Simulation summary

r2SCAN meta-GGA predicts that CuPt-ordered Ga₀.₅Al₀.₅As(11-20) surface [No. 160] (thickness t = 18.0 Å) has a computed energy band gap of 1.19 eV.

EAM (force field) predicts that tetragonal AlCoFe₂ [No. 123] (remark: doubtful: it relaxed to a cell whose proportions differ from the given one's by over 8%) has an elastic tensor component C44 of 89.89 GPa.

PBEsol+D3(BJ) gives gallium(III) arsenide(110) surface (thickness t = 10.0 Å) an E_vac − E_VBM of 4.93 eV. Measurements on the (110) surface of GaAs (F-43m) find an ionisation energy of 5.47 eV ((110) face).

LAK predicts that triclinic ordered YSc₂Al₀.₅In₀.₅N₄ [No. 2] (remark: doubtful: it includes the strain energy of another functional's geometry) has a formation energy from the elements of -1.56 eV per atom.

DFT-LDA gives a neutral Ge-on-Si antisite in Ge3Si3N8 [P-6] (28-atom cell, from the pure elements) (remark: doubtful: it includes the strain energy of another functional's geometry) a formation energy of 2.61 eV.

DFT (PBEsol) predicts that NaCd [Pmmn] has a cell volume per atom of 24.1 A^3/atom.

DFT (PBEsol) predicts that hexagonal LiC₆(10-10) surface [No. 191] (thickness t = 7.5 Å) has a mean density of states in a window of roughly ±0.2 eV centred on EF of 0.310 states/eV per atom.

r2SCAN meta-GGA gives cubic barium chloride a formation energy from the elements of -2.94 eV per atom. When BaCl2 (Pnma) is measured, the formation enthalpy is -858.6 kJ/mol.

DFT (PBE) gives the point defect Cu_{Zn} in trigonal Zn₂SrSb₂ [No. 164] (1 of 12 replaced) a cell parameter a of 4.536 Å, a c lattice constant of 7.767 Å, a mean distance between the dopant and its 4 nearest neighbours of 2.708 Å and an atomic volume change ΔΩ/Ω0 of -1.031 %.

RPBE predicts that the point defect Va_{Ti}[0] in trigonal Ti₂Zr₃HfN₆ [No. 164] (supercell size: 48 atoms, reference: pure elements) (remark: doubtful: it includes the strain energy of another functional's geometry) has a formation energy of 3.09 eV.

BLYP predicts that NbV5Ga2 [P-4m2] (remark: doubtful: it includes the strain energy of another functional's geometry) has a mixing enthalpy with respect to Pm-3n V₃Ga and Pm-3n Nb₃Ga of 19.12 meV per atom.

PET-OMat-S+D3(BJ) (machine-learned potential) predicts that the point defect Seᵢ[0] in triclinic ordered Sb₂Se₀.₅Te₂.₅ [No. 1] (supercell size: 30 atoms, reference: pure elements) has a formation energy of 1.39 eV.

r2SCAN meta-GGA gives rhombohedral Al₃Ir(11-20) surface [No. 166] (thickness t = 8.6 Å) a γ_surf of 1.62 J/m2.

r2SCAN meta-GGA predicts that the point defect Cl_{O} in titania-II [No. 60] (1 of 16 replaced) has a cell parameter a of 4.638 Å, a length of lattice vector b of 5.679 Å, a c lattice constant of 4.960 Å, a mean distance between the dopant and its 3 nearest neighbours of 2.363 Å and an atomic volume change ΔΩ/Ω0 of 6.206 %.

AM05 gives L12 Ni₃Pd(111) surface [No. 221] (thickness t = 4.2 Å) (remark: doubtful: it includes the strain energy of another functional's geometry) a γ_surf of 2.28 J/m2.

r2SCAN meta-GGA predicts that the point defect Hf_{Sc} in C15 Al₂Sc (12.5% Hf-doped) has a cell parameter a of 7.538 Å, a mean distance between the dopant and its 16 nearest neighbours of 3.144 Å and an atomic volume change ΔΩ/Ω0 of -0.756 %.

DFT (PBEsol) gives an isolated sheet of ordered HfTe₀.₂₅S₁.₇₅ (remark: doubtful: the cell and its end members may not have kept one structure) an alloy formation energy referenced to the corresponding HfS₂ and HfTe₂ sheets of 2.722 meV per atom.

PBE+D3(BJ) gives the point defect N_{S} in monoclinic ZrSSe [No. 12] (25% N-doped) a cell parameter a of 13.72 Å, a length of lattice vector b of 3.657 Å, a c lattice constant of 6.407 Å, a mean distance between the dopant and its 3 nearest neighbours of 2.058 Å and an atomic volume change ΔΩ/Ω0 of -2.994 %.

DFT (PBEsol) gives the point defect Bi_{Mo} in a sheet of ordered W₀.₅Mo₀.₅S₂ (25% Bi-doped) a thickness t measured between outermost atomic centres of 3.162 Å, a mean distance between the dopant and its 6 nearest neighbours of 2.687 Å and an areal strain based on area per atom of 7.341 %.

PW91 gives a (001) film of FeB (about 7 Å thick) a mean density of states in a window of roughly ±0.2 eV centred on EF of 0.812 states/eV per atom, a spin polarisation in the vicinity of the Fermi level of -54.90 % and a largest on-site spin moment of 1.722 Bohr magnetons.

DFT (PBEsol) gives the point defect Nb_{Hf} in tetragonal ordered Hf₀.₅Ti₀.₅N [No. 123] (1 of 8 replaced) a cell parameter a of 3.088 Å, a c lattice constant of 4.357 Å, a mean distance between the dopant and its 6 nearest neighbours of 2.195 Å and an atomic volume change ΔΩ/Ω0 of -0.537 %.

MS2 predicts that cubic SnIn [No. 221] (remark: doubtful) has a mean density of states in a window of roughly ±0.4 eV centred on EF of 0.532 states/eV per atom and a mixing energy relative to In and Sn in the Im-3m structure of 8.521 meV per atom.

PBEsol+D3(BJ) gives the point defect Sb_{Sn} (site 8 of 10) in triclinic Sn₅Ge [No. 1] (1 of 20 replaced) a mean density of states in a window of roughly ±0.4 eV centred on EF of 0.160 states/eV per atom.

AM05 predicts that a film, in (001) orientation, of ordered PtGe₀.₅Si₀.₅ (approximately 7 Å thick, indexed in the ordered unit cell, with Pb on the outermost Ge sites) has a WF of 4.18 eV.

PBE+D3(BJ) predicts that an isolated sheet of hexagonal niobium diselenide [No. 194] (thickness of 2 layers) has an average nearest-neighbor distance of 2.592 Å, a thickness t measured between outermost atomic centres of 9.502 Å and an average spacing between neighboring layers of 6.126 Å.

PBE+D3(BJ) predicts that the point defect P_{Te} (site 1 of 4) in rhombohedral ordered Cd₀.₇₅Hg₀.₂₅Te [No. 160] (1 of 16 replaced) has a computed energy separation between the highest filled and lowest empty states of 0.000 eV.

DFT (PBEsol) gives orthorhombic ordered Ta₀.₅Nb₀.₅P(010) surface [No. 44] (thickness t = 10.0 Å) a computed energy band gap of 0.00 eV.

r2SCAN meta-GGA predicts that PtBi2 [P31m] has a mean density of states in a window of roughly ±0.4 eV centred on EF of 0.394 states/eV per atom.

DFT (PBE) gives rhombohedral ordered Hf₀.₅Zr₀.₅N(10-10) surface [No. 166] (thickness t = 3.7 Å) a mean density of states in a window of roughly ±0.2 eV centred on EF of 0.435 states/eV per atom.

revTPSS predicts that a neutral Al vacancy in SrAl2B2O7 [R32] (36-atom cell, from the pure elements) (remark: doubtful: it includes the strain energy of another functional's geometry) has a formation energy of 12.50 eV.

r2SCAN meta-GGA predicts that the point defect Ge_{Si} (next to 4 Hf and 4 Si) in C49 hafnium disilicide [No. 63] (25% Ge-doped) has a mean density of states in a window of roughly ±0.4 eV centred on EF of 0.237 states/eV per atom.

MACE-MPA-0 (machine-learned potential) predicts that monoclinic ordered Ba₂GeSe₂Te₁.₅S₀.₅ [No. 6] has a formation energy from the elements of -1.28 eV per atom.